DFT results

ordered Ga0.25Al0.75Sb (I-42m) by HISS+SOC → calculated largest spacing between adjacent energy levels near the Fermi level 1.423 eV, calculated HOMO-LUMO energy gap ΔEHL 1.423 eV
CaCrF5 (C2/c) by hybrid DFT (HSE06) → calculated largest spacing between adjacent energy levels near the Fermi level 4.660 eV, calculated HOMO-LUMO energy gap ΔEHL 4.660 eV, largest on-site spin moment 2.853 μB
Zr3Ni4Sb2As2 (Fmm2), neutral interstitial Li atom (Li(i)), 33-atom simulation cell by hybrid DFT (HSE06) → calculated largest spacing between adjacent energy levels near the Fermi level 0.713 eV, calculated HOMO-LUMO energy gap ΔEHL 0.000 eV
ordered Sc0.375Ga0.25Al0.375N (P3m1), Fe-on-Ga substitution (Fe(Ga)) (site 2 of 2), 1 in every 6 substituted by hybrid DFT (HSE06) → calculated largest spacing between adjacent energy levels near the Fermi level 3.153 eV, calculated HOMO-LUMO energy gap ΔEHL 3.153 eV, net μ_spin per cell 5 μB, largest on-site spin moment 3.936 μB
Y2GeO5 (C2/c), Cu substituting for Ge, 1 in 4 by DD-r2SCANH (remark: doubtful) → calculated largest spacing between adjacent energy levels near the Fermi level 3.441 eV
GeSi11 (R3), N substituting for Ge, 1 in 4 by HSE12 (remark: doubtful: the k-mesh, or the interpolation on it, may be too coarse) → calculated largest spacing between adjacent energy levels near the Fermi level 0.371 eV, calculated HOMO-LUMO energy gap ΔEHL 0.371 eV, net μ_spin per cell 1 μB, largest on-site spin moment 0.064 μB
Li4CuNBr2 (Immm), S-on-Br substitution (S(Br)), 1 in every 10 substituted by hybrid DFT (HSE06) → calculated largest spacing between adjacent energy levels near the Fermi level 2.302 eV, calculated HOMO-LUMO energy gap ΔEHL 0.000 eV, net μ_spin per cell 1 μB, largest on-site spin moment 0.123 μB
ordered In0.5Al0.5P0.375As0.625 (Cm) by RS-DDH → calculated largest spacing between adjacent energy levels near the Fermi level 1.456 eV, calculated HOMO-LUMO energy gap ΔEHL 1.456 eV
ordered Bi2S0.5Te2.5 (P1) by rVV10 → calculated largest spacing between adjacent energy levels near the Fermi level 0.303 eV, calculated HOMO-LUMO energy gap ΔEHL 0.303 eV
RbGd2CuS4 (Cmcm), Lu-on-Gd substitution (Lu(Gd)), doped with 25% lutetium by DFT (r2SCAN) → calculated largest spacing between adjacent energy levels near the Fermi level 1.010 eV, calculated HOMO-LUMO energy gap ΔEHL 1.010 eV
SiWO5 (C2/c) by HISS → calculated largest spacing between adjacent energy levels near the Fermi level 4.656 eV, calculated HOMO-LUMO energy gap ΔEHL 4.656 eV
TlCuHfS3 (Cmcm) by HSEsol → calculated largest spacing between adjacent energy levels near the Fermi level 1.602 eV, calculated HOMO-LUMO energy gap ΔEHL 1.602 eV
GaAl2BAs4 (R3m), Ge-on-Ga substitution (Ge(Ga)), 1 in every 4 substituted by DFT (LDA) → calculated largest spacing between adjacent energy levels near the Fermi level 0.400 eV, calculated HOMO-LUMO energy gap ΔEHL 0.000 eV
Bi3SbTe6 (P21/m) by r2SCAN-L → calculated largest spacing between adjacent energy levels near the Fermi level 0.699 eV, calculated HOMO-LUMO energy gap ΔEHL 0.699 eV
Mn2Ga2S5 (P-3m1), neutral S vacancy (V(S)) (6-fold site), 36-atom simulation cell by hybrid DFT (HSE06) (remark: not the ground state; doubtful: the moment doesn't fit the electron count, so bands are partly filled on this k-mesh) → calculated largest spacing between adjacent energy levels near the Fermi level 0.433 eV, calculated HOMO-LUMO energy gap ΔEHL 0.000 eV, net μ_spin per cell 38.52 μB, largest on-site spin moment 4.490 μB; vs observed: undoped Mn2Ga2S5 (P-3m1): band gap 1.58 eV (powder, diffuse reflectance)
ordered TiPtGe0.5Si0.5 (R3m) by hybrid DFT (HSE06) → calculated largest spacing between adjacent energy levels near the Fermi level 1.653 eV, calculated HOMO-LUMO energy gap ΔEHL 1.653 eV
SrGa2O4 (Ama2), F substituting for O (site 1 of 3), 1 in 24 by hybrid DFT (HSE06) → calculated largest spacing between adjacent energy levels near the Fermi level 4.239 eV, calculated HOMO-LUMO energy gap ΔEHL 0.000 eV; vs observed: undoped SrGa2O4 (phase not stated): optical gap 4.7 eV (optical absorption)
ordered Mg0.375Zn0.625S0.625Se0.375 (Pm) by hybrid DFT (HSE06) → calculated largest spacing between adjacent energy levels near the Fermi level 2.898 eV, calculated HOMO-LUMO energy gap ΔEHL 2.898 eV
ordered In0.75Ga0.25P0.5As0.5 (P-4m2) by hybrid DFT (HSE06) → calculated largest spacing between adjacent energy levels near the Fermi level 0.985 eV, calculated HOMO-LUMO energy gap ΔEHL 0.985 eV
Na2LiRhH6 (P-3m1) by DD-PBE0 → calculated largest spacing between adjacent energy levels near the Fermi level 5.261 eV, calculated HOMO-LUMO energy gap ΔEHL 5.261 eV
Cd5ZnSe5Te (Pmm2), neutral Se vacancy (V(Se)) (site 4 of 5), 24-atom simulation cell by DD-RSH-CAM → calculated largest spacing between adjacent energy levels near the Fermi level 1.776 eV, calculated HOMO-LUMO energy gap ΔEHL 1.776 eV
LiLa2FeO6 (R-3), S-on-O substitution (S(O)), doped with 8.33% sulfur by hybrid DFT (HSE06) (remark: not the ground state) → calculated largest spacing between adjacent energy levels near the Fermi level 1.500 eV, calculated HOMO-LUMO energy gap ΔEHL 1.500 eV, net μ_spin per cell 6 μB, largest on-site spin moment 2.844 μB
Pb2CdSeTe2 (P-3m1), neutral Te-on-Pb antisite, 24-atom cell by MS-B86bl → calculated largest spacing between adjacent energy levels near the Fermi level 0.230 eV, calculated HOMO-LUMO energy gap ΔEHL 0.230 eV
paraguanajuatite (bismuth selenide), Ir replacing Bi, 1 in 14 by evGW0@r2SCAN → calculated largest spacing between adjacent energy levels near the Fermi level 0.450 eV, calculated HOMO-LUMO energy gap ΔEHL 0.450 eV; vs observed: undoped Bi2Se3 (tetradymite, R-3m): band gap 0.27 eV (298 K)